First-principles data

Within PBEsol, CsInI3 (space group R-3, no. 148) is found to have a unit cell dimension a of 8.522 Å, a length of lattice vector c of 20.77 Å, a volumetric mass density of 4.793 g cm⁻³, an average distance from each atom to its closest neighbor of 3.209 Å, a shortest Cs–X distance (X in the first shell) of 4.042 Å and a maximum first-shell bond length around cesium of 4.480 Å.
Within PBEsol, Fe3Ni (space group P2/m, no. 10) is found to have a unit cell dimension a of 2.423 Å, a b-axis length of 3.972 Å, a length of lattice vector c of 4.644 Å, a volumetric mass density of 8.533 g cm⁻³, an average distance from each atom to its closest neighbor of 2.417 Å and a lattice angle β of the conventional cell of 99.89 deg.
TiNb3Ga4 (space group Pmm2, no. 25) ((001) biaxial strain, ε = +1%) was studied in r2SCAN, where its unit cell dimension a equals 3.564 Å, its b-axis length equals 3.784 Å, its length of lattice vector c equals 9.853 Å, its volumetric mass density equals 7.567 g cm⁻³, its average distance from each atom to its closest neighbor equals 2.549 Å and its shortest Nb–X distance (X in the first shell) equals 2.629 Å.
Within r2SCAN, Nb3Cu (space group P4/nmm, no. 129) is found to have a unit cell dimension a of 3.284 Å, a length of lattice vector c of 12.28 Å, a volumetric mass density of 8.581 g cm⁻³ and an average distance from each atom to its closest neighbor of 2.735 Å.
TaNb3C4 (space group P21/m) (at 3 GPa) was studied in r2SCAN, where its unit cell dimension a equals 6.311 Å, its b-axis length equals 4.471 Å, its length of lattice vector c equals 7.049 Å, its volumetric mass density equals 9.476 g cm⁻³ and its average distance from each atom to its closest neighbor equals 2.216 Å.
MoCoSi (space group F-43m) was studied in PBEsol, where its unit cell dimension a equals 5.491 Å, its volumetric mass density equals 7.342 g cm⁻³ and its average distance from each atom to its closest neighbor equals 2.377 Å.
TiNb5NiPt (space group Pmm2) (-0.75% biaxial strain in the (100) plane) was studied in r2SCAN, where its unit cell dimension a equals 5.118 Å, its b-axis length equals 5.076 Å, its length of lattice vector c equals 5.049 Å, its volumetric mass density equals 9.701 g cm⁻³, its average distance from each atom to its closest neighbor equals 2.587 Å and its shortest Pt–X distance (X in the first shell) equals 2.802 Å.
Within PBEsol, Te (space group Pm-3m, no. 221) (under 6 GPa) is found to have a unit cell dimension a of 3.064 Å, a volumetric mass density of 7.369 g cm⁻³, an average distance from each atom to its closest neighbor of 3.063 Å, a shortest Te–X distance (X in the first shell) of 3.063 Å, a maximum first-shell bond length around tellurium of 3.064 Å and a (V − V0)/V0 of -8.002 %. Experiment gives Te (hexagonal-rhombohedral, P3121) at ambient pressure a density of 6.24 g/cm³ (293 K).
Within HSE06, Sr2Bi2O2Se3 (space group C2/m, no. 12) ((001) biaxial strain, ε = -3%) is found to have a unit cell dimension a of 13.19 Å, a b-axis length of 3.971 Å, a length of lattice vector c of 9.634 Å, a volumetric mass density of 6.683 g cm⁻³, an average distance from each atom to its closest neighbor of 2.422 Å and a shortest Sr–X distance (X in the first shell) of 2.435 Å.
Within r2SCAN, Sc2OsNi (space group P4/mmm, no. 123) is found to have a unit cell dimension a of 3.212 Å, a length of lattice vector c of 6.226 Å, a volumetric mass density of 8.759 g cm⁻³ and an average distance from each atom to its closest neighbor of 2.751 Å.
RhSb2 (space group P21/c, no. 14) was studied in r2SCAN, where its unit cell dimension a equals 6.656 Å, its b-axis length equals 6.604 Å, its length of lattice vector c equals 6.735 Å, its volumetric mass density equals 8.659 g cm⁻³, its average distance from each atom to its closest neighbor equals 2.627 Å and its lattice angle β of the conventional cell equals 116.2 deg. When RhSb2 (P21/c) is measured, a = 6.616, b = 6.56, c = 6.686 Å (powder, on the paper's own axes) and the density is 8.89 g/cm³ (X-ray).
Within r2SCAN, RhAl7 (space group P-6m2) (at 10 GPa) is found to have a unit cell dimension a of 4.262 Å, a length of lattice vector c of 7.588 Å, a volumetric mass density of 4.059 g cm⁻³, an average distance from each atom to its closest neighbor of 2.480 Å and an average Al-site bond length (first coordination sphere) of 2.696 Å.